Simulation summary

Compound & Space group & System & Method & Mean atomic volume [Å³/atom] & measured \\
\hline
SnGe$_{2}$Se$_{3}$ & No. 8 & - & GGA-PBEsol & 24 & - \\
AgCr$_{2}$Ga$_{3}$O$_{8}$ & No. 53 & - & PBE+U & 11 & - \\
CsRbAu$_{2}$ & No. 123 & - & PET-OMat-S (machine-learned potential) & 39 & - \\
PbCdSe$_{2}$ & No. 166 & - & SevenNet-0 (machine-learned potential) & 27 & - \\
Hf$_{3}$TiO$_{8}$ & No. 21 & - & SevenNet-l3i5 (machine-learned potential) & 14 & - \\
akimotoite (MgSiO3) & R-3 & -1% biaxial strain in the (0001) plane & rigid-ion Morse (force field) & 9 & unstrained MgSiO3 (R-3): volume = 8.75 Å³/atom (diffraction) \\
tellurium-I & - & -0.8% uniaxial strain along [11-20] & GGA-PBEsol & 32 & unstrained Te (P3121): volume = 34.00 Å³/atom (diffraction) \\
Y$_{6}$ScAlN$_{8}$ & No. 10 & - & GGA-PBEsol & 13 & - \\